DFT results

bcc tantalum metal by EAM (force field) → volume 18.0 Å³ per atom; vs expt.: volume 18.06 Å³/atom (diffraction)
Pd3 Ta1 (space group Pmmn) by DFT-r2SCAN → volume 15.3 Å³ per atom; vs expt.: Pd3 Ta1 (I4/mmm): volume 15.01 Å³/atom (diffraction)
C1 N2 Zr6 (space group P-31m) by HISS → volume 16.6 Å³ per atom
Bi1 Cu1 Sr2 (space group Fm-3m) by PET-MAD-S 1.6+D3(BJ) (machine-learned potential) → volume 30.6 Å³ per atom
Cr3Si (space group Pm-3n) by DFT-PBEsol → volume 11.1 Å³ per atom; vs expt.: volume 11.81 Å³/atom (diffraction)
FeCoRuGe (space group R-3m), 2 + 2 superlattice by HISS → volume 12.6 Å³ per atom
SnTe2 (space group P63mc) by MACE-MPA-0 (machine-learned potential) → volume 31.5 Å³ per atom
ZnSe (space group P42/mnm) by DFT-PBEsol → volume 23.6 Å³ per atom; vs expt.: ZnSe (F-43m): volume 22.55 Å³/atom (diffraction)
Ca3 O1 Sn2 Sr3 (space group P-3m1), 2:2 superlattice by DFT-r2SCAN → volume 29.2 Å³ per atom
C1 N2 Zr4 (space group I-4m2) by DFT-r2SCAN → volume 14.2 Å³ per atom
TaWRu4In2 (space group R-3m), 2 + 2 superlattice by DFT-r2SCAN → volume 15.7 Å³ per atom
C1 La1 Nb2 Si2 (space group P4/mmm) by DFT-r2SCAN → volume 17.7 Å³ per atom
Cd1 Cr1 Hf2 (space group P4/mmm) by DFT-PBEsol → volume 18.3 Å³ per atom
As2 C1 Cs1 K1 (space group C2/m), 4:4 superlattice by DFT-HSE06 → volume 37.3 Å³ per atom
epsilon-triiron nitride by DFT-r2SCAN (remark: doubtful) → volume 10.2 Å³ per atom; vs expt.: volume 10.58 Å³/atom (diffraction)
Cd2 Hg1 Mg1 Se4 (space group P222<sub>1</sub>), 2:2 superlattice by BLYP → volume 30.3 Å³ per atom